According to PET-MAD-S 1.6 (machine-learned potential), cassiterite (stannic oxide) (+1% isotropic strain within the (001) plane) has a volume of 12.2 Å³ per atom. As measured, unstrained SnO2 (P42/mnm) has a volume of 11.91 Å³/atom (diffraction).